CoSiSO2 in Pmc21, at 4 GPa | DFT-LDA | magnetic moment per atom: 0.21 μB/atom
LuSbI₆ in C2 | MACE-MPA-0+D3(BJ) (machine-learned potential) | lowest optical phonon frequency at Γ (imaginary shown as negative): 33.72 cm^-1
Mg2GeO4 in Imma, +2% uniaxial strain along [001] | HSE06 hybrid DFT | calculated band gap: 4.94 eV [experimental value: Mg2GeO4 (spinel, Fd-3m): optical gap 5.1 eV (film, spectroscopic ellipsometry)]
Pd₂In in Fd3̄m | MACE-MPA-0 (machine-learned potential) | volume per atom: 18.2 Å3/atom
InSiO₃ in P3̄1m | MS-PBEl | heat of formation: -1.87 eV atom⁻¹
Sc₃Zn₂In in P4/mmm | TM | density of states within about 0.2 eV of the Fermi energy: 0.757 states/eV per atom
NiPt₃Al in Cm | r2SCAN+rVV10 | volume per atom: 13.9 Å3/atom
HfNbC in Fmmm | rev-vdW-DF2 | density of states within about 0.2 eV of the Fermi energy: 0.470 states/eV per atom
kesterite Ag₂ZnSnTe₄, +0.75% (001) biaxial strain | GGA-PBEsol | energy relative to the unstrained structure: 0.488 meV per atom | mean in-plane normal stress in the tension-positive convention: 0.336 GPa
HfZn₂Ge in P4/mmm | DFT-LDA | density of states within about 0.2 eV of the Fermi energy: 0.333 states/eV per atom | mean Fermi speed: 7.578 10⁵ m/s
Ti₂ZnSn in P4/mmm | HSE06 hybrid DFT | density of states within about 0.2 eV of the Fermi energy: 0.466 states/eV per atom | mean Fermi speed: 5.449 10⁵ m/s | modulus of rigidity (Hill average): 75.15 GPa | VRH-averaged elastic modulus E: 185.8 GPa | single-crystal elastic constant C11: 186.6 GPa | single-crystal elastic constant C12: 83.02 GPa
BaMgZnAl in F4̄3m, 1.5 GPa | HSE06 hybrid DFT | calculated band gap: 0.00 eV
Ni₂CuIn in P4/mmm | MS-B86bl | heat of formation: -0.05 eV atom⁻¹
ordered CdSe₀.₆Te₀.₄ in R3m, -1.5% uniaxial deformation along [0001] | N12 | energy relative to the unstrained structure: 1.428 meV per atom | uniaxial stress (tension positive): -0.847 GPa
Ca₄BiTe₂Br in I4/mmm | r2SCAN+D4 | volume per atom: 31.9 Å3/atom
La₃Zr₂N₄ in P3̄m1 | OFR2 | density of states within about 0.2 eV of the Fermi energy: 0.419 states/eV per atom
Hf2O in P-3m1 | r2SCAN meta-GGA | ρ_calc: 13.50 g/cm^3 | avg. NN distance r_NN: 2.308 angstrom | cell parameter a: 3.205 angstrom | unit-cell parameter c: 5.160 angstrom | mean distance between the hafnium site and the 3 closest atoms: 2.308 angstrom
Ba₂AlVO₆ in Fm3̄m | AM05 | heat of formation: -2.96 eV atom⁻¹
BiSb₃Te₄S₂ in Pm | r2SCAN+D3(BJ) | effective mass of electrons: 0.10 m₀
Mn4Co4BiSb3 in P-43m | TM | density of states within about 0.4 eV of the Fermi energy: 0.660 states/eV per atom | spin polarisation of the electronic states near the Fermi level: 59.45 % | largest atomic spin magnetic moment: 3.294 μ_B
pyrite-type SnO₂ in Pa3̄ | rigid-ion Morse (force field) | volume per atom: 11.1 Å3/atom [experimental value: SnO2 (P42/mnm): volume 11.97 Å³/atom (diffraction)]
LaRhAsF in P4/nmm | optB88-vdW | density of states within about 0.2 eV of the Fermi energy: 0.492 states/eV per atom
SrMgCdSn₂ in F222 | r2SCAN meta-GGA | volume per atom: 28.2 Å3/atom
InGa4P3As2 in R3m | GFN1-xTB (tight binding) | single-crystal elastic constant C44: 27.62 GPa | ν_VRH: 0.290 | estimated Vickers hardness (empirical correlation): 4.867 GPa | aggregate compressional wave velocity V_P: 4.914 km s⁻¹ | S-wave velocity of the polycrystalline material: 2.672 km s⁻¹ | Debye temperature from elastic wave velocities: 310.2 K
L12 VPt₃, -1% uniaxial deformation along [111] | r2SCAN meta-GGA (remark: doubtful) | mean Fermi speed: 2.944 10⁵ m/s
Ga2NAs in R3m | PET-OMAD-S (machine-learned potential) | incompressibility: 95 GPa
Sc₂Sn in P6₃/mmc | SevenNet-l3i5 (machine-learned potential) | single-crystal elastic constant C44: 15.41 GPa | ν_VRH: 0.356 | aggregate compressional wave velocity V_P: 4.265 km s⁻¹ | S-wave velocity of the polycrystalline material: 2.018 km s⁻¹ | Debye temperature from elastic wave velocities: 238.1 K
Au₂GeSb in R3m | MACE-MPA-0 (machine-learned potential) | incompressibility: 71 GPa
Pt2Cu3 in R-3m, +2.4% biaxial strain in the (0001) plane, other dimensions held | r2SCAN+D3(BJ) | calculated band gap: 0.00 eV
CaInAlGe2 in P3m1 | r2SCAN meta-GGA | heat of formation: -0.39 eV atom⁻¹
Hf3Mo2Pd in P4/mmm | GGA-PBEsol (remark: without LO-TO splitting) | highest Γ-point phonon frequency: 197 cm^-1
Sr2Ga3Al in P-6m2 | HISS | calculated band gap: 0.00 eV